DFT results

Formula & Symmetry & Case & Theory & Result & measured \\
\hline
NiHgCl$_4$ & - & isolated sheet & DFT (PBE) & net moment 0.3 μB/atom & - \\
W$_2$Ta & Fmmm & - & LAK & volume 17 Å³/atom & - \\
SnSi$_4$C & P3m1 & - & rev-vdW-DF2 & density of states within about 0.2 eV of the Fermi level 0.197 states/eV per atom & - \\
ZnBi2O6 & Pmn21 & +2.4% uniaxial strain along [010] & DFT (PBE) & volume 14 Å³/atom & - \\
GaMo$_4$Se$_8$ & F$\bar{4}$3m & - & MACE-MPA-0 (machine-learned potential) & volume 21 Å³/atom & volume 20.28 Å³/atom (300 K, diffraction) \\
Mn$_2$BiAsO$_6$ & R3 & fixed BiMn$_2$SbO$_6$ cell & DFT (PBE) & largest spin moment on one atom 3.697 μB & - \\
ZrHfN$_2$ & C2/m & - & DFT (PBEsol) & energy of formation -1.6 eV/atom & - \\
TiHfC$_2$ & Pmmn & - & SevenNet-l3i5 (machine-learned potential) & shear modulus (Hill average) 173.3 GPa; Young's modulus (Hill average) 419.2 GPa & - \\
La4Se3S & Pm-3m & - & PET-OMat-S (machine-learned potential) & shear modulus (Hill average) 25.53 GPa; Young's modulus (Hill average) 67.99 GPa; elastic constant C11 164.0 GPa; elastic constant C12 19.03 GPa; elastic constant C44 10.40 GPa & - \\
IrLaGe & I4$_1$md & - & r2SCAN meta-GGA & volume 23 Å³/atom & - \\
silicon-III & - & -1.5% (001) biaxial strain & DFT (PBE) & energy relative to the unstrained cell 4.914 meV/atom; mean in-plane stress, positive in tension -2.786 GPa & - \\
tetragonal WSi2 & I4/mmm & - & DFT (PBEsol) & lattice constant a 3.204 Å; lattice constant c 7.819 Å; density 9.929 g/cm³; mean distance to the nearest neighbour 2.595 Å; shortest distance from Si to its first shell of neighbours 2.588 Å; longest distance from Si to its first shell of neighbours 2.623 Å & a = 3.218, c = 7.896 Å (MoSi2 type), density 9.87 g/cm³ (tetragonal, theoretical density) \\
ZrHfS$_4$ & - & isolated sheet, +0.8% uniaxial strain along the shortest lattice vector & DFT (PBEsol) & lowest optical phonon at the zone centre (negative if imaginary) 57.06 cm⁻¹ & - \\
Pb2SnCd2Se5 & R3m & - & PET-MAD-S 1.6 (machine-learned potential) & shear modulus (Hill average) 21.84 GPa; Young's modulus (Hill average) 57.91 GPa; elastic constant C11 81.11 GPa; elastic constant C12 43.12 GPa; elastic constant C13 42.07 GPa; elastic constant C33 81.66 GPa & - \\
anatase titanium dioxide & I4$_1$/amd & - & GFN1-xTB (tight binding) & energy relative to the Pnma structure -56.21 meV/atom & - \\
GeSi$_3$O$_8$ & C2/m & +2% (100) biaxial strain & PET-OMAD-S (machine-learned potential) & energy relative to the unstrained cell 11.01 meV/atom; mean in-plane stress, positive in tension 10.47 GPa & - \\